First-principles data

According to r2SCAN, HfTaSeTe3 [Pm, monoclinic] (+2% biaxial (001) strain at constant perpendicular cell length) has a theoretical band gap of 0.00 eV.
At the v2-sregTM level, the hafnium titanium selenide HfTi2Se6 [C2/m, monoclinic] (-2.4% biaxial (001) strain at constant perpendicular cell length) shows a density of states within about 0.2 eV of the Fermi level of 0.155 states/eV per atom.
At the HSE06 level, ScPtCuZn [F-43m] shows a volume of 15.6 Å³/atom.
According to r2SCAN, PtCu [P213] has a bulk modulus of 205 GPa.
At the LDA level, the platinum zinc silicide Pt2ZnSi2 [C2/m, monoclinic] shows a volume of 15.7 Å³/atom.
According to PBEsol, intermetallic TaW3Cu2 [Cmmm, orthorhombic] has a density of states within about 0.2 eV of the Fermi level of 0.660 states/eV per atom.
According to SevenNet-l3i5+D3(BJ) (machine-learned potential), ScSeF [Pmmn, orthorhombic] (remark: without LO-TO splitting) has a top optical phonon of 364 cm-1.
In the lab, La2Ni3 (Cmce) shows a = 5.114, b = 9.732, c = 7.907 Å (diffraction, on the paper's own axes). At the r2SCAN level, intermetallic La2Ni3 [Cmce, orthorhombic] (uniaxially strained by -1% along [001]) shows a lattice constant a of 4.974 Å, a lattice constant b of 9.642 Å, a lattice constant c of 7.881 Å, a density of 7.977 g/cm³, a mean distance to the nearest neighbour of 2.664 Å and a shortest distance from Ni to its first shell of neighbours of 2.487 Å.
At the WC level, KCdPS4 [I-4] shows a mean electron mass of 0.60 m_e.
At the rev-vdW-DF2 level, AsI2 [P-1] (remark: doubtful) shows a volume of 36.9 Å³/atom.
According to PBEsol, intermetallic MnCu2Ga [P4/mmm, tetragonal] (remark: not the ground state; doubtful: it relaxed to a cell whose proportions differ from the given one's by over 8%) has a density of states within about 0.2 eV of the Fermi level of 0.588 states/eV per atom, a mean Fermi velocity of 3.273 10⁵ m/s, a spin polarisation near the Fermi level of -49.71 %, a shear modulus (Hill average) of 67.61 GPa, a Young's modulus (Hill average) of 175.8 GPa and a largest spin moment on one atom of 2.534 μB.
At the AM05 level, MoNi5Al4 [P4/mmm] shows a density of states within about 0.2 eV of the Fermi level of 0.595 states/eV per atom.
In the lab, unstrained C6H6N4O2 (P-1) shows a volume of 9.31 Å³/atom (153 K, diffraction). At the SevenNet-0+D3(BJ) (machine-learned potential) level, C6H6N4O2 [P-1, triclinic] (under biaxial strain of -1% in the (100) plane) shows a volume of 9.2 Å³/atom.
At the r2SCAN-L level, intermetallic BaSrRhPb [R3m, rhombohedral] (remark: doubtful: it includes the strain energy of another functional's geometry) shows an energy of formation of -0.34 eV/atom.
According to r2SCAN, Sc2Rh4GaAl [P4/mmm] has a volume of 14.8 Å³/atom.
At the MACE-MPA-0 (machine-learned potential) level, Ir4PtNi [Pm] (remark: without LO-TO splitting) shows a top optical phonon of 191 cm-1.
At the LDA level, intermetallic BaInSn4 [Immm, orthorhombic] shows a theoretical band gap of 0.00 eV.
According to PET-OMAD-S (machine-learned potential), chalcopyrite CdGeP2 [I-42d] (+2.4% biaxial strain in the (110) plane, other dimensions held) has an energy relative to the unstrained cell of 12.70 meV/atom and a mean in-plane stress, positive in tension of 3.637 GPa.
According to r2SCAN, Pb4SbBr5 [C2/m, monoclinic] (in the unit cell of Ba4SbBr5) has a mean electron mass of 0.50 m_e.
At the WC level, the barium tungsten oxide BaW2O6 [P-31m, trigonal] (remark: doubtful: it includes the strain energy of another functional's geometry) shows an energy of formation of -2.29 eV/atom.
According to OFR2, CaInSi [P63/mmc] (at 2 GPa) has a density of states within about 0.2 eV of the Fermi level of 0.386 states/eV per atom.
At the rev-vdW-DF2 level, V2TiS4Se2 [P3m1, trigonal] shows a volume of 19.0 Å³/atom.
According to r2SCAN, the lanthanum bismuth scandium oxide LaBiSc2O6 [Pmn2_1, orthorhombic] (remark: doubtful) has a mean electron mass of 1.14 m_e.
At the PBEsol level, the lanthanum iron aluminum oxide La2FeAlO6 [P4/mmm, tetragonal] (remark: doubtful) shows an elastic constant C44 of 120.8 GPa, a Poisson's ratio (Hill average) of 0.260, a longitudinal speed of sound in a polycrystal of 7.219 km/s, a transverse speed of sound in a polycrystal of 4.114 km/s and an elastic Debye temperature of 617.5 K.
At the r2SCAN level, the magnesium lanthanum iron oxide MgLa2FeO6 [C2/m, monoclinic] (at p = 6 GPa) (remark: doubtful: the run may have ended in a false, metastable or unconverged electronic or spin state) shows a shortest distance from Fe to its first shell of neighbours of 1.863 Å and a longest distance from Fe to its first shell of neighbours of 1.866 Å.
At the HLE17 level, InSbSe2 [R3m, rhombohedral] shows a hole mass (harmonic mean over directions) of 0.332 m_e.
Experimentally, K2PtF6 (P-3m1) has a = 5.778, c = 4.635 Å (298 K, powder X-ray diffraction). At the PBEsol level, K2PtF6 [P-3m1] shows a lattice constant a of 5.782 Å, a lattice constant c of 4.602 Å, a density of 4.827 g/cm³ and a mean distance to the nearest neighbour of 2.146 Å.
At the LDA level, intermetallic Fe2Co5Ni [I4/mmm, tetragonal] shows a volume of 10.2 Å³/atom.
According to PET-OMAD-S (machine-learned potential), Sn2Zn2SeTe3 [Cmmm] has an energy of formation of -0.24 eV/atom.
According to r2SCAN+D3(BJ), V2Sn3S3Se7 [P3m1, trigonal] has a net moment of 0.14 μB/atom.
At the MACE-MPA-0 (machine-learned potential) level, LuSbO3 [R3m, rhombohedral] shows a shear modulus (Hill average) of 33.78 GPa, a Young's modulus (Hill average) of 89.44 GPa, a highest zone-centre vibration of the computed cell of 691.8 cm⁻¹, a Poisson's ratio (Hill average) of 0.324, a longitudinal speed of sound in a polycrystal of 4.406 km/s and a transverse speed of sound in a polycrystal of 2.249 km/s.
According to HSE06, PbHgSSe [P3m1] has an energy of formation of -0.29 eV/atom.